Calculated properties

Q: What does PBEsol give for Zr2IrCo in P4/mmm?
A: The calculated band gap is 0.00 eV.

Q: What does PBEsol give for Ga2ScAlO6 in C2/m (on the lattice of Lu2ScAlO6)?
A: The hole mass (harmonic mean over directions) is 0.837 m_e.

Task: estimate the PBEsol result for Sr2MgNbO6 in C2/m, no. 12 (ε_biax = +3% in the (001) plane).
Answer: volume 13.1 Å³/atom

Q: What does MACE-MPA-0 (machine-learned potential) give for Zn2HgS2Te in Imm2?
A: The bulk modulus is 49 GPa.

Task: estimate the rev-vdW-DF2 result for rock-salt LuBi.
Answer: density of states within about 0.2 eV of the Fermi level 0.150 states/eV per atom

Task: estimate the PBEsol result for AuAgCl6 in P312.
Answer: formation energy -0.26 eV/atom

Task: estimate the PBEsol+DMFT result for Mn3Pt5 in P2/m, no. 10.
Answer: largest lasting moment of a d shell in the paramagnet 3.829 μB and largest instantaneous moment of a d shell 3.951 μB

Q: What does MEAM (force field) give for B19 MoPt (ε_biax = +1.5% in the (001) plane)?
A: The volume is 15.1 Å³/atom.

Task: estimate the HSE06 result for BaAu2SiSe4 in I222, no. 23.
Answer: lattice constant a 6.603 Å, lattice constant b 8.192 Å, lattice constant c 8.330 Å, density 6.451 g/cm³ and mean distance to the nearest neighbour 2.470 Å

Task: estimate the PBEsol+DMFT result for Mn2NiGa3 in P4/mmm, no. 123.
Answer: largest lasting moment of a d shell in the paramagnet 2.426 μB and largest instantaneous moment of a d shell 2.887 μB

Task: estimate the PBEsol result for CsCuF3 in P4/mbm, no. 127 (remark: doubtful).
Answer: shear modulus (Hill average) 18.75 GPa, Young's modulus (Hill average) 47.20 GPa, elastic constant C11 44.48 GPa, elastic constant C12 9.70 GPa, elastic constant C13 25.83 GPa and elastic constant C33 130.6 GPa

Task: estimate the N12 result for Sr2Zn2As3 in C2/m, no. 12.
Answer: volume 23.1 Å³/atom
Experiment gives it a volume of 23.86 Å³/atom (173 K, diffraction).